How well do first-principles methods describe CuFe2F8·2H2O (C2/c)?

### Volume
| source | value | notes |
|---|---|---|
| r²SCAN+U | 10.82 Å³/atom | calculated |
| expt. | 10.84 Å³/atom | diffraction |